Formula & Symmetry & Case & Functional & Remark & Result & experiment \\
\hline
CrSBr & Pmmn, No. 59 & - & LDA+U & - & maximum local spin moment 2.986 Bohr magnetons & ordered moment = 3.09 μB (orthorhombic FeOCl-type, for Cr, 1.8 K, neutron powder diffraction) \\
CoNiSi$_{4}$(101) surface & P4/mmm, No. 123 & film thickness 6.2 Å & BLYP & - & WF 4.48 eV & - \\
Sn$_{5}$C$_{3}$ & P$\bar{4}$3m, No. 215 & bismuth-on-tin substitution (4-fold site), substituted fraction x = 1/20 & SCAN & - & near-Fermi-level density of states (DOS, window half-width ≈ 0.4 eV) 0.239 states/eV per atom & - \\
In$_{4}$Sn(010) surface & C2/m, No. 12 & film thickness 3.6 Å & GGA-PBE & - & avg. NN distance r$_{NN}$ 3.123 angstrom; slab thickness between the outermost nuclei 1.645 angstrom; shortest interatomic contact 3.103 angstrom & - \\
3R-MoTe$_{2}$ & - & freestanding sheet, 4 monolayers & DFT-LDA & doubtful & ionisation energy 4.97 eV & MoTe2 (P63/mmc): ionisation energy = 4.9 eV ((0001) face, photoemission) \\
orthorhombic MoB & - & - & MACE-MPA-0 (machine-learned potential) & - & ΔE$_{f}$ -0.51 eV atom⁻¹ & MoB (I41/amd): formation enthalpy = -104 kJ/mol (at 298 K) \\
Zr2W2C3 & R3m & Cl substituting for C (site 2 of 3), 1 in 12 & GGA-PBEsol & - & ΔE$_{sub}$ 1.66 eV & - \\
Zr2Rh & I4/mcm & (101) surface, 4.2 Å film & GGA-PBEsol & - & surface energy 1.88 J/m^2 & - \\